K2Si4O9 (R3m) / r2SCAN / volume: 18 Å³ per atom; vs expt.: K2Si4O9 (P63/m): volume = 12.00 Å³/atom (diffraction)
ScInP2 (P3m1) / r2SCAN+rVV10 / volume: 22 Å³ per atom
hexagonal BeNi₂V (P6₃/mmc, #194), (101̄1)-oriented surface, NSP calculation / PBEsol / surface energy: 2.7 J/m²
orthorhombic CdMg₂Te₃ (Pnnm, #58), (0 0 1)-oriented surface / DD-RSH-CAM, as a correction to r2SCAN+rVV10 / ionisation energy by DD-RSH-CAM: 6.36 eV / electron affinity by DD-RSH-CAM: 3.09 eV
M-TaDyO₄ / r2SCAN, of the electrons alone, at long wavelengths / birefringence: 0.121 / refractive index: 2.079
monoclinic WSnO₄ (P2₁/c, #14) / r2SCAN / shear modulus: 30 GPa / Young's modulus: 76 GPa
hexagonal Ga₃Yb (P6₃/mmc, #194) / r2SCAN / magnetic moment: 0.0 μB per atom
triclinic Zn₇GeS₁₂H₁₂Cl₂F₂ (P1, #1) / r2SCAN / magnetic moment: 0.0 μB per atom
orthorhombic ZnMgTe₂ (Pna2₁, #33) / HSE06 / calculated band gap: 2.8 eV
monoclinic Al₂MgTeSe₃ (Cm, #8) / HSE06 / calculated least direct gap: 2.53 eV / calculated band gap with spin-orbit coupling: 2.35 eV
orthorhombic Al₃AsS₃ (Cmc2₁, #36) / r2SCAN / formation energy: -1.0 eV per atom
monoclinic ReW₂CsTe₃ (P2₁/m, #11) / r2SCAN+rVV10 / formation energy: -0.3 eV per atom
tetragonal GaKTe₂ (I4/mcm, #140) / r2SCAN+rVV10 / magnetic moment: 0.0 μB per atom
orthorhombic Ca₃GeSe₂S₂ (Pmn2₁, #31) / r2SCAN+rVV10 / shear modulus: 37 GPa / Young's modulus: 92 GPa
tetragonal BePt₅Ta (P4/mmm, #123), (1 1 3)-oriented surface / r2SCAN / surface energy: 2.2 J/m²
trigonal In₆Ag₂Ni (P3̄m1, #164) / PBEsol / volume: 22 Å³ per atom
Al2TeO6 (P321) / HSE06 / calculated least direct gap: 5.26 eV / calculated band gap with spin-orbit coupling: 5.27 eV / density: 5.36 g/cm³ / energy above competing phases: 66 meV/atom
monoclinic NbBiO₅ (Cc, #9) / r2SCAN / volume: 13 Å³ per atom
rhombohedral Zr₆CO (R32, #155) / r2SCAN / volume: 19 Å³ per atom
monoclinic SiSe₂ (P2₁/c, #14) / HSE06 / calculated least direct gap: 3.34 eV / calculated band gap with spin-orbit coupling: 3.11 eV; vs expt.: SiSe2 (phase not stated): band gap = 2.4 eV
cubic GdNaRb₂H₆ (Fm3̄m, #225) / r2SCAN+rVV10 / formation energy: -0.3 eV per atom
MoSi2-type Al₂Os / r2SCAN+rVV10 / magnetic moment: 0.0 μB per atom
tetragonal Hg₂Ti (I4/mmm, #139) / r2SCAN / magnetic moment: 0.0 μB per atom
trigonal Zr₁₁O₆ (P31m, #157) / r2SCAN / magnetic moment: 0.0 μB per atom
triclinic AgZn₂As₂O₈ (P1̄, #2) / r2SCAN / formation energy: -1.3 eV per atom
La4Y2O9 (C2/m) / r2SCAN / formation energy: -3.7 eV per atom
wulfenite (PbMoO4) (I41/a) / the study of doping limits (r2SCAN, against HSE06's band edges) / n-type doping limit below the conduction-band bottom: 0.29 eV
triclinic GeC₁₁F₂₄ (P1, #1) / rev-vdW-DF2 / calculated band gap: 1.4 eV
Ca3MgHfSi3O12 (Ia-3) / HSE06 / calculated least direct gap: 5.95 eV
triclinic Al₄Mg₃O₉ (P1̄, #2) / HSE06 / static dielectric constant: 9
tetragonal Gd₅Ba₂Sb₃Te₄ (I4/mmm, #139) / r2SCAN / density: 6.76 g/cm³ / energy above competing phases: 99 meV/atom / cohesive energy: 4.49 eV/atom / states at Fermi level: 0.37 per eV per atom
tetragonal BeCd₃S₄ (I4̄2m, #121), (1 0 2)-oriented surface / r2SCAN / ionization energy: 6.4 eV